At the DFT-PBEsol level, intermetallic Pt3Cu16Au2Zn3 in P1, triclinic (dopants on nearby sites) shows a DOS within ~0.4 eV of EF of 0.350 states/eV per atom.
At the r2SCAN-L level, intermetallic Pd2AuZn3 in P4/mmm, tetragonal shows a DOS within ~0.4 eV of EF of 0.301 states/eV per atom.
According to SevenNet-l3i5 (machine-learned potential), intermetallic Ti7Ni3 in P63mc, hexagonal has a B0 of 122 GPa.
At the DFT-r2SCAN level, the (010) face of SrCa5S6 (strontium calcium sulfide) in C2/m, monoclinic (18.1 Å thin film) shows an E_vac − E_CBM of 2.35 eV.
At the DFT-HSE06 level, Cu2MnSiS4 in I-42m, tetragonal shows a computed largest gap near EF of 2.463 eV, a computed energy gap between occupied and unoccupied states of 2.463 eV and a largest local spin magnetic moment μ_spin of 4.447 μB. In experiments on Cu2MnSiS4 (Pmn21), the ordered moment is 4.1 μB (for Mn, 2 K, neutron powder diffraction).
According to DFT-PBEsol, As substituting for Te (site 1 of 4) in Cd7Se3Te4 in R3m (1 in 12) (remark: doubtful) has a total spin magnetic moment of the cell of 0.323 μB and a largest local spin magnetic moment μ_spin of 0.057 μB.
At the DFT-PBEsol level, ZrTaCoSi2 in I-4m2 shows a lowest zone-center optical phonon frequency (negative if imaginary) of 104.2 1/cm.
At the DFT-PBEsol level, CaLaPtSi (calcium lanthanum platinum silicide) in Pm, monoclinic shows an E_form of -0.83 eV atom⁻¹.
At the rev-vdW-DF2 level, an ultrathin sheet of Sn2PtSe6 (tin platinum selenide) in R-3, rhombohedral (layer number N = 1) shows an E_vac − E_CBM of 4.88 eV.
At the DFT-HSE06 level, a neutral Si-on-Ge antisite (Si_Ge) (site 5 of 6) in Ge6Si5C in Pm, monoclinic (supercell of 72 atoms) shows a DOS within ~0.4 eV of EF of 0.027 states/eV per atom.
According to DFT-HSE06, CmO2(311) in Fm-3m, cubic (9.7 Å thin film) has a total magnetic moment per atom of 2.00 Bohr magnetons per atom.
According to optPBE-vdW, a neutral missing Ge atom (v_Ge) (next to 2 Co and 2 Ru) in La2Co3RuGe4 (lanthanum cobalt ruthenium germanide) in P-4m2, tetragonal (30-atom cell, μi = μi(pure element)) (remark: doubtful: it includes the strain energy of another functional's geometry) has a defect formation enthalpy ΔHf of 2.50 eV.
At the DFT-r2SCAN level, a neutral Mo-on-Co antisite (site 2 of 2) in MoCo6Al in P-6m2 (24-atom cell) shows a DOS within ~0.4 eV of EF of 0.865 states/eV per atom, a spin polarization near the Fermi level of -39.06 %, a total spin magnetic moment of the cell of 18.17 μB and a largest local spin magnetic moment μ_spin of 1.444 μB.
At the DFT (LDA) level, Cl replacing S (Cl_S) (site 1 of 2) in Pb7S3Se4 in C2/m, monoclinic (substitution level 1/9) shows a computed energy gap between occupied and unoccupied states of 0.000 eV.
At the DFT-HSE06 level, a neutral missing In atom (v_In) (site 2 of 3) in ScIn3GaN5 (scandium indium gallium nitride) in R3m, rhombohedral (supercell of 30 atoms) shows a computed largest gap near EF of 0.827 eV, a computed energy gap between occupied and unoccupied states of 0.827 eV, a total spin magnetic moment of the cell of 3 μB and a largest local spin magnetic moment μ_spin of 0.789 μB.
At the DFT-r2SCAN level, HfZrSn2S8 (hafnium zirconium tin sulfide) in C2/m, monoclinic shows a volume of 23.7 Å3/atom.
At the HISS level, intermetallic EuCdSn(10-10) in P63mc, hexagonal (4.2 Å thin film) (remark: doubtful: it includes the strain energy of another functional's geometry) shows a surface energy σ of 0.94 J/m².
At the vdW-DF2 level, a sheet of ZrSnSe4 in Imm2 (1 layer) shows a cleavage energy of 0.24 J/m².
At the r2SCAN+SOC level, a neutral Ti vacancy (site 3 of 4) in Ti8ZnSb2 in P-1 (33-atom cell) (remark: doubtful: the average over energy may be far from the value at the Fermi level itself, and can even change the other way) shows a DOS within ~0.4 eV of EF of 1.069 states/eV per atom.
At the DFT-r2SCAN level, the (001) face of PdSnS (palladium tin sulfide) in P213, cubic (9.2 Å thin film) shows a computed direct band gap of 0.464 eV.
According to DFT-HSE06, LaCo2SiN in Cmcm, orthorhombic has a DOS within ~0.4 eV of EF of 0.266 states/eV per atom, a spin polarization near the Fermi level of 5.63 % and a largest local spin magnetic moment μ_spin of 1.891 μB.
At the HSEsol level, the (001) face of Zr4N5 (zirconium nitride) in C2/m, monoclinic (20.4 Å thin film) (remark: doubtful: it includes the strain energy of another functional's geometry) shows a surface energy σ of 1.43 J/m².
According to DFT-HSE06, intermetallic MnAu2Ag(100) in I-4m2, tetragonal (4.0 Å thin film) has a computed VBM–CBM gap of 0.00 eV.
According to DFT-PBEsol, PtPdV6Ge4 (platinum palladium vanadium germanide) in Pm, monoclinic has a volume of 13.8 Å3/atom.
At the HISS level, a (100)-oriented film of intermetallic LaIr2Al2 (roughly 8 angstroms thick, using the ordered phase's crystallographic axes, outermost aluminum atoms replaced by cadmium) shows a computed VBM–CBM gap of 0.00 eV.
According to HSE12s, intermetallic YScZnIn(110) in F-43m, cubic (7.5 Å thin film) (remark: doubtful: it includes the strain energy of another functional's geometry) has a surface energy σ of 1.12 J/m².
At the r2SCAN+D3(BJ) level, an ultrathin sheet of Mg2Ga2S2Se3 in P-3m1, trigonal (layer number N = 1) shows a ⟨dNN⟩ of 2.387 Å, a thickness d from the bottommost to the topmost atom of 12.35 Å and a cell parameter a of 3.813 Å.
At the WC level, TaIrAl2 in P4/mmm shows a DOS within ~0.4 eV of EF of 0.269 states/eV per atom.
According to r2SCAN+SOC, a neutral missing Pd atom (v_Pd) in intermetallic RhPd2Cu5 in I4/mmm, tetragonal (supercell of 32 atoms) has a DOS within ~0.4 eV of EF of 0.864 states/eV per atom.
According to MACE-MPA-0 (machine-learned potential), the (101) face of Sr2YCu3O6 (strontium yttrium copper oxide) in P4/mmm, tetragonal (7.1 Å thin film) has a surface energy σ of 0.76 J/m².
At the DFT-r2SCAN level, a neutral missing Zn atom (v_Zn) (site 2 of 2) in intermetallic NiCu7Zn4 in P-1, triclinic (supercell of 24 atoms) shows an average nearest-neighbor outward relaxation at the defect site of -0.037 Å and a max. displacement of host atoms of 0.134 Å.
According to DFT-HSE06, a neutral Sb-on-Ga antisite (Sb_Ga) in Ga2AlPSb2 in I-4m2, tetragonal (30-atom cell, μi = μi(pure element)) (remark: doubtful: it includes the strain energy of another functional's geometry) has a defect formation enthalpy ΔHf of 1.76 eV.